DFT results

compound & symmetry & system & theory & remark & result & observed \\
\hline
Bi7Si & Pm-3m & - & PET-OMat-S (machine-learned potential) & doubtful: the cell and its end members may not have kept one structure & energy of mixing from Si and Bi in the Pm-3m structure 141.7 meV/atom & - \\
rhombohedral Sr$_3$BaSi$_8$ & R32, no. 155 & - & PET-MAD-S 1.6 (machine-learned potential) & - & transverse speed of sound in a polycrystal 2.811 km/s; elastic Debye temperature 324.6 K & - \\
tetragonal ZrBa$_2$S$_4$ & I4/mmm, no. 139 & - & GGA-PBEsol & - & lattice constant a 4.934 Å; lattice constant c 15.66 Å; density 4.305 g/cm³; mean distance to the nearest neighbour 2.662 Å; shortest distance between two atoms 2.467 Å & a = 4.854, c = 15.911 Å (single crystal, 100 K, single-crystal X-ray diffraction) \\
PtPdSi2 & P21/m & In substituting for Si (site 1 of 2), under -3% of biaxial strain in the (010) plane (on the ordered crystal's own axes), 1 in 16 & PET-OMAD-S (machine-learned potential) & - & substitution energy 0.66 eV & - \\
O'3-sodium nickel oxide & C2/m, no. 12 & neutral H interstitial defect ($\mathrm{H_{i}}$), 36 atoms per supercell & r2SCAN meta-GGA & - & density of states within about 0.4 eV of the Fermi level 0.173 states/eV per atom; spin polarisation near the Fermi level 57.50 %; net spin moment of the cell 9.049 μB; largest spin moment on one atom 1.036 μB & - \\
zinc-blende InP & F-43m & neutral Cu interstitial, 32-atom cell, P-rich & PET-OMat-S (machine-learned potential) & - & defect formation energy 1.12 eV & - \\
rock-salt ScSe & Fm-3m & - & PET-OMat-S (machine-learned potential) & - & volume 20.6 Å³ per atom & volume = 20.09 Å³/atom (diffraction) \\
SiSn & P3m1 & neutral Si-on-Sn antisite, 36-atom cell, Si-rich & r2SCAN meta-GGA & doubtful: it includes the strain energy of another functional's geometry & defect formation energy 0.53 eV & - \\